Compound	Space group	Case	Theory	Remark	Result	experiment
tetragonal tungsten manganese boride W2MnB2	P4/mbm, no. 127	-	r2SCAN	not the ground state	unit cell dimension a 5.805 angstrom; c-axis lattice parameter 3.153 angstrom	a = 5.786, c = 3.16 Å (diffraction)
D019 MoCo3	P6_3/mmc, no. 194	-	r2SCAN	-	unit cell dimension a 5.048 angstrom; c-axis lattice parameter 4.113 angstrom	a = 5.13, c = 4.119 Å (κ, MgCd3 type)
rhombohedral K8Na3Tl13 intermetallic	R-3m, no. 166	-	r2SCAN	-	unit cell dimension a 11.12 angstrom; c-axis lattice parameter 23.36 angstrom	a = 11.089, c = 23.154 Å (X-ray diffraction)
Ba3GeO5	P-43m	Ga substituting for Ge, 1 in 4	r2SCAN	-	unit cell dimension a 5.564 angstrom; average nearest-neighbor distance at the 4-coordinate dopant site 1.860 angstrom; relative change in mean atomic volume -0.307 %	-
B20 CoSi	-	Cd on the Si site, substituted fraction x = 1/16	r2SCAN	-	unit cell dimension a 4.429 angstrom; average nearest-neighbor distance at the 13-coordinate dopant site 2.630 angstrom; relative change in mean atomic volume 3.205 %	-
HfZrPd2Cu2Al2	P-4m2	Ga substituting for Al (site 1 of 2), 1 in 8	r2SCAN	-	unit cell dimension a 4.453 angstrom; c-axis lattice parameter 6.315 angstrom; average nearest-neighbor distance at the 8-coordinate dopant site 2.747 angstrom; relative change in mean atomic volume -0.085 %	-
Be4B	P4/nmm	Zn substituting for Be (11-fold site), 2.5% Zn	r2SCAN	-	unit cell dimension a 3.366 angstrom; c-axis lattice parameter 7.054 angstrom; average nearest-neighbor distance at the 11-coordinate dopant site 2.275 angstrom; relative change in mean atomic volume 1.750 %	-
Ag2CdSiS4	Pmn21	Mg substituting for Ag, 1 in 8	r2SCAN	-	unit cell dimension a 7.860 angstrom; length of lattice vector b 6.960 angstrom; c-axis lattice parameter 6.585 angstrom; average nearest-neighbor distance at the 4-coordinate dopant site 2.482 angstrom; relative change in mean atomic volume 1.221 %	-
triclinic cesium lead oxide Cs2PbO2	P-1, no. 2	K on the Cs site (site 3 of 4), substituted fraction x = 1/16	HSE06	-	unit cell dimension a 7.861 angstrom; length of lattice vector b 8.203 angstrom; c-axis lattice parameter 10.94 angstrom; average nearest-neighbor distance at the 5-coordinate dopant site 3.035 angstrom; relative change in mean atomic volume -1.271 %	-
trigonal ordered TaMoSe2.5Te1.5	P3m1, no. 156	-	r2SCAN+rVV10	-	unit cell dimension a 3.465 angstrom; c-axis lattice parameter 26.92 angstrom	-
alpha-Sn	Fd-3m	Re substituting for Sn, 1 in 32	r2SCAN	-	unit cell dimension a 6.531 angstrom; average nearest-neighbor distance at the 4-coordinate dopant site 2.602 angstrom; relative change in mean atomic volume -1.658 %	-
Cs2KIrF6	Fm-3m	Sb substituting for Ir, 1 in 4	r2SCAN	-	unit cell dimension a 9.179 angstrom; average nearest-neighbor distance at the 6-coordinate dopant site 2.164 angstrom; relative change in mean atomic volume 2.625 %	-